At the M06-SX level, Ta₂WIr in No. 225 shows a theoretical band gap of 0.00 eV.
According to LDA+U, rhombohedral ZnIn₂S₄ in No. 160 has a volume of 21.6 Å³ per atom. Experiment gives it a volume of 22.65 Å³/atom (diffraction).
At the DSH level, AgInCl₄ in No. 82 (on the lattice of NaInCl4) shows a theoretical smallest direct gap of 5.996 eV.
At the HSE06+BSE level, AcAlF₆ in No. 166 (at 8 GPa) shows a refractive index at 589 nm with excitons of 1.609.
According to PBEsol, L21 Co₂FeAl (-0.75% uniaxial strain along [111]) has a volume of 11.1 Å³ per atom.
According to PBEsol, PdAuSn₄ in No. 123 has a volume of 23.6 Å³ per atom.
According to r2SCAN, Pb₅SSe₃Te in No. 160 has a formation energy of -0.64 eV per atom.
At the SevenNet-l3i5 (machine-learned potential) level, Ru2Ga3 in I4/mmm (remark: without LO-TO splitting) shows a highest zone-center phonon frequency of 254 cm⁻¹.
At the r2SCAN level, Ag8Te3Se in P1 shows a density of 8.122 g/cm³, a mean distance to the nearest neighbour of 2.751 Å, a lattice constant a of 4.535 Å, a lattice constant b of 7.390 Å, a lattice constant c of 8.082 Å and a mean distance from Te to its 6 nearest neighbours of 2.864 Å.
At the mBEEF level, Ti₄WRu₃ in No. 123 shows a formation energy of -0.65 eV per atom.
At the HSE12 level, GeSi₇C₈ in No. 216 shows a theoretical smallest direct gap of 2.587 eV.
At the PBEsol level, YSH in No. 194 shows a formation energy of -1.65 eV per atom.
At the PET-OMat-S (machine-learned potential) level, Hf2Ge in I4/mcm (-3% biaxial strain in the (001) plane) shows a volume of 18.7 Å³ per atom.
At the revTPSS level, Mo₂WB₂ in No. 127 shows a density of states within about 0.2 eV of the Fermi level of 0.467 states/eV per atom.
At the r2SCAN+rVV10 level, CuRh3 in I4/mmm shows a volume of 13.2 Å³ per atom.
According to r2SCAN-L, MgLuCu₃Ag in No. 160 has a formation energy of -0.18 eV per atom.